{"compound": "IrCo2", "space_group": "C2/c", "method": "DFT (PBE)", "V/N [A^3/atom]": 12.2}
{"compound": "Cd5STe4", "space_group": "R3m", "method": "PET-OMAD-S (machine-learned potential)", "V/N [A^3/atom]": 32.2}
{"compound": "ordered Hf₀.₅Ti₀.₅GeSi", "space_group": "C2, monoclinic", "method": "MACE-MPA-0 (machine-learned potential)", "V/N [A^3/atom]": 16.0}
{"compound": "ordered In₀.₇₅Ga₀.₂₅Se", "space_group": "Pm, monoclinic", "method": "PBE+D3(BJ)", "V/N [A^3/atom]": 27.9}
{"compound": "Sb₃GaSe₄Te₂", "space_group": "Cm, monoclinic", "method": "PBE+D3(BJ)", "V/N [A^3/atom]": 26.6}
{"compound": "hafnium tin carbide Hf₃SnC₄", "space_group": "P4̄3m, cubic", "method": "PET-OMat-S (machine-learned potential)", "V/N [A^3/atom]": 16.2}
{"compound": "ordered Hg₀.₅Mg₀.₅S", "space_group": "P3m1, trigonal", "method": "MACE-MPA-0 (machine-learned potential)", "V/N [A^3/atom]": 25.1}
{"compound": "L10 PdAu", "method": "DFT (PBEsol)", "V/N [A^3/atom]": 15.9}
{"compound": "ordered Cs₆OBr₂.₅Cl₁.₅", "space_group": "R32, rhombohedral", "method": "DFT (r2SCAN)", "V/N [A^3/atom]": 41.8}
{"compound": "PbF2", "space_group": "Fm-3m", "method": "SevenNet-0 (machine-learned potential)", "V/N [A^3/atom]": 18.0, "experimental value": "volume = 17.46 Å³/atom (diffraction)"}
{"compound": "palladium zirconium tungsten sulfide PdZrWS₆", "space_group": "Cm, monoclinic", "method": "PBE+D3(BJ)", "V/N [A^3/atom]": 18.5}
{"compound": "lithium scandium indium oxide Li₂ScInO₄", "space_group": "I4̄m2, tetragonal", "method": "SevenNet-0 (machine-learned potential)", "V/N [A^3/atom]": 10.9}
{"compound": "NaSnS2", "space_group": "R-3m", "method": "DFT (PBEsol)", "V/N [A^3/atom]": 21.7}
{"compound": "rubidium cadmium iodide Rb₂CdI₄", "space_group": "I4/mmm, tetragonal", "method": "PBE+D3(BJ)", "V/N [A^3/atom]": 45.0}
{"compound": "copper oxide CuO", "space_group": "P4₂/mmc, tetragonal", "method": "DFT (r2SCAN)", "V/N [A^3/atom]": 10.8, "experimental value": "CuO (C2/c): volume = 10.13 Å³/atom (diffraction)"}
{"compound": "ordered Sn₀.₇₅Ge₀.₂₅O₂", "space_group": "C2/m, monoclinic", "method": "DFT (PBEsol)", "V/N [A^3/atom]": 11.5}